Computed values

According to PET-MAD-S 1.6 (machine-learned potential), orthorhombic HgAsP in Pmma, #51 (SL with (m, n) = (1, 1)) (remark: doubtful: it relaxed to a cell whose proportions differ from the given one's by over 8%) has a V/N of 24.7 Å³ per atom.
At the r2SCAN meta-GGA level, tetragonal ordered Ba3Sn0.5Ge0.5O in P4/mmm, #123 (SL with (m, n) = (1, 1)) shows a V/N of 31.8 Å³ per atom.
At the PET-MAD-S 1.6 (machine-learned potential) level, tetragonal RbAuC2 in P4/mmm, #123 shows a V/N of 26.1 Å³ per atom.
According to MACE-MPA-0 (machine-learned potential), monoclinic Ni3Au in C2/m, #12 has a V/N of 12.8 Å³ per atom.
According to DFT (PBEsol), tetragonal Cr4BC in P4/nbm, #125 (SL with (m, n) = (1, 1)) has a V/N of 8.9 Å³ per atom.
According to MS0, cubic Cr3Co in Pm-3n, #223 has a V/N of 11.0 Å³ per atom.
According to HSEsol, monoclinic La2NiPtGe4 in C2/m, #12 (SL with (m, n) = (2, 2)) has a V/N of 19.5 Å³ per atom.
Measurements on CoF2 (P42/mnm) find a volume of 11.68 Å³/atom (293 K, diffraction). According to r2SCAN meta-GGA, tetragonal cobaltous fluoride in P4_2/mnm, #136 has a V/N of 11.5 Å³ per atom.
At the DFT (PBEsol) level, tetragonal Hf2Zr2C in P4/mmm, #123 (SL with (m, n) = (1, 1)) shows a V/N of 18.8 Å³ per atom.
Measurements on BaAgSb (P63/mmc) find a volume of 30.99 Å³/atom (diffraction). According to r2SCAN meta-GGA, hexagonal BaAgSb in P6_3/mmc, #194 has a V/N of 31.8 Å³ per atom.
At the SevenNet-0 (machine-learned potential) level, monoclinic HfZrTiN in Cm, #8 (SL with (m, n) = (1, 1)) shows a V/N of 16.8 Å³ per atom.
At the r2SCAN meta-GGA level, tetragonal HfGeN2O in I4mm, #107 shows a V/N of 15.2 Å³ per atom.
At the DFT (PBEsol) level, cubic Gd3InO in Pm-3m, #221 shows a V/N of 21.8 Å³ per atom.
At the DFT (PBEsol) level, Li2SiS3 in Cc shows a V/N of 19.4 Å³ per atom.
According to HSE06 hybrid DFT, orthorhombic Hf2ZrScNb4 in Cmm2, #35 (SL with (m, n) = (2, 2)) has a V/N of 20.5 Å³ per atom.
According to HSE06 hybrid DFT, rhombohedral RbBrCl2 in R-3m, #166 has a V/N of 32.2 Å³ per atom.
According to PET-OMAD-S (machine-learned potential), LiCuGeSe3 in P1 (2 + 2 superlattice) has a V/N of 21.9 Å³ per atom.
In experiments on Lu2O3 (I213), the volume is 13.94 Å³/atom (diffraction). According to r2SCAN meta-GGA, hexagonal lutetium sesquioxide has a V/N of 12.8 Å³ per atom.
At the HSE06 hybrid DFT level, orthorhombic ordered AlSe0.5S0.5 in Cmmm, #65 (SL with (m, n) = (1, 1)) shows a V/N of 18.6 Å³ per atom.
At the PET-OMAD-S (machine-learned potential) level, Ta2Rh2CuAu in P4mm (2 + 2 superlattice) shows a V/N of 15.1 Å³ per atom.
According to DFT (PBEsol), tetragonal Co2HfSiGe in I4mm, #107 (SL with (m, n) = (3, 3)) has a V/N of 13.5 Å³ per atom.
According to PET-MAD-S 1.6+D3(BJ) (machine-learned potential), Rb2Zn2AsP in P-6m2 (1 + 1 superlattice) has a V/N of 26.5 Å³ per atom.
Measurements on YbPdSb (F-43m) find a volume of 22.42 Å³/atom (diffraction). At the HISS level, half-Heusler YbPdSb shows a V/N of 24.4 Å³ per atom.
At the WC level, ZrTiSiGe in Pmmm (1 + 1 superlattice) shows a V/N of 16.8 Å³ per atom.